Calculated properties

Formula, experiment, Method, Calculated lowest direct band-gap energy E_dir [eV]
c-boron arsenide, "smallest direct gap 4.12 eV (zinc blende, 300 K, spectroscopic ellipsometry)", HSE06@PBE, 4.090